Task: estimate the optB88-vdW result for tetragonal ordered MgSe$_{0.4}$Te$_{0.6}$ in I$\bar{4}$m2, tetragonal (under uniaxial strain of -0.8% in the [001] direction).
Answer: volume 30.7 Å^3/atom

Q: What does MS0 give for trigonal Nb$_2$Ru in P$\bar{3}$m1, trigonal?
A: The volume is 16.2 Å^3/atom.

Task: estimate the DFT (r2SCAN) result for BaNiZnF6 in P312.
Answer: volume 15.3 Å^3/atom

Task: estimate the r2SCAN+D3(BJ)-ATM result for orthorhombic Li$_3$Sc$_3$Ag$_3$Al$_2$Ga in Imm2, orthorhombic.
Answer: volume 16.5 Å^3/atom

Q: What does hybrid DFT (HSE06) give for Ni4Au in C2/m (remark: doubtful: the cell isn't fully relaxed)?
A: The volume is 13.0 Å^3/atom.

Task: estimate the PBEsol+U result for rhombohedral Li$_4$CdN$_2$ in R$\bar{3}$m, rhombohedral.
Answer: volume 10.9 Å^3/atom

Task: estimate the DFT (r2SCAN) result for orthorhombic Sr$_3$SeTe$_2$ in Immm, orthorhombic.
Answer: volume 35.4 Å^3/atom

Task: estimate the r2SCAN+SOC result for CuAl2-type Ta$_2$Ni (ε$_{biax}$ = +3% in the (001) plane).
Answer: volume 16.0 Å^3/atom
As measured, unstrained Ta2Ni (I4/mcm) has a volume of 15.69 Å³/atom (diffraction).

Q: What does HISS+SOC give for tetragonal TiNbWAl in P4mm, tetragonal (under 2.5 GPa)?
A: The volume is 16.1 Å^3/atom.

Q: What does DFT (LDA) give for tetragonal In$_4$N$_2$PAs in P$\bar{4}$2m, tetragonal?
A: The volume is 20.2 Å^3/atom.

Task: estimate the CAM-B3LYP result for rhombohedral Pb$_4$CdSTe$_4$ in R$\bar{3}$m, rhombohedral (under 8 GPa).
Answer: volume 28.5 Å^3/atom

Q: What does DFT (r2SCAN) give for monoclinic TiNbCN in P2$_1$/m, monoclinic?
A: The volume is 10.4 Å^3/atom.

Q: What does DFT-PBEsol give for trigonal Ga$_4$Al$_2$Sb$_3$P$_3$ in P3m1, trigonal?
A: The volume is 24.4 Å^3/atom.

Q: What does TM give for monoclinic ScYAl$_2$N$_4$ in P2/m, monoclinic?
A: The volume is 10.6 Å^3/atom.

Q: What does rVV10 give for triclinic SeTe$_2$ in P1, triclinic?
A: The volume is 32.5 Å^3/atom.

Q: What does DFT (r2SCAN) give for monoclinic PNO in Cc, monoclinic (ε$_{biax}$ = +1% in the (001) plane)?
A: The volume is 12.7 Å^3/atom.

Q: What does rMS-RPBEl give for rhombohedral Ni$_3$C in R$\bar{3}$c, rhombohedral?
A: The volume is 9.7 Å^3/atom.

Task: estimate the DFT (r2SCAN) result for tetragonal Ge$_3$Si$_2$C in I$\bar{4}$m2, tetragonal (under 2.5 GPa).
Answer: volume 17.6 Å^3/atom

Task: estimate the DFT (r2SCAN) result for orthorhombic AgPS$_3$ in Immm, orthorhombic.
Answer: volume 24.6 Å^3/atom
In experiments on AgPS3 (C2/m), the volume is 21.13 Å³/atom (diffraction).

Task: estimate the DFT (LDA) result for CaSnO3 in R-3 (-3% uniaxial strain along [11-20]).
Answer: volume 12.8 Å^3/atom
Experimentally, unstrained CaSnO3 (R-3) has a volume of 13.29 Å³/atom (diffraction).

Task: estimate the DFT-PBEsol result for tetragonal Ti$_4$O$_5$ in I4/m, tetragonal.
Answer: volume 9.8 Å^3/atom

Q: What does DFT (r2SCAN) give for monoclinic CdSbO$_2$Cl in P2$_1$/m, monoclinic?
A: The volume is 18.2 Å^3/atom.

Q: What does DFT-PBEsol give for A15 Mo$_3$Ge?
A: The volume is 14.8 Å^3/atom.

Q: What does PBE0-1/3 give for cubic NiZrF$_6$ in Fm$\bar{3}$m, cubic?
A: The volume is 16.0 Å^3/atom.

Task: estimate the hybrid DFT (HSE06) result for orthorhombic Sn$_2$Mo$_2$CGe$_3$ in Pmm2, orthorhombic (remark: doubtful: it relaxed to a cell whose proportions differ from the given one's by over 8%).
Answer: volume 20.5 Å^3/atom

Q: What does AM05 give for Bi2VSbO8 in I-4?
A: The volume is 13.4 Å^3/atom.

Task: estimate the rVV10 result for NbSi2 in Cmcm (+2.4% biaxial strain in the (001) plane).
Answer: volume 16.1 Å^3/atom
Experiment gives unstrained NbSi2 (P6222) a volume of 14.60 Å³/atom (diffraction).

Q: What does r2SCAN+rVV10 give for monoclinic ordered Ba$_{0.5}$Sr$_{0.5}$Ge$_2$As$_2$ in P2/m, monoclinic?
A: The volume is 24.5 Å^3/atom.

Q: What does DFT (r2SCAN) give for tetragonal Ga$_2$CS in I$\bar{4}$2d, tetragonal (ε$_{biax}$ = -2.4% in the (100) plane) (remark: doubtful: two programs disagree under PBEsol)?
A: The volume is 15.3 Å^3/atom.

Task: estimate the MACE-MPA-0 (machine-learned potential) result for rhombohedral AlV$_3$O$_6$ in R3, rhombohedral (remark: not the ground state).
Answer: volume 10.1 Å^3/atom

Task: estimate the r2SCAN+rVV10 result for GeSiO4 in Cmmm.
Answer: volume 8.6 Å^3/atom

Task: estimate the DFT (LDA) result for tetragonal Pt$_2$PdZn$_4$ in I4/mmm, tetragonal.
Answer: volume 14.7 Å^3/atom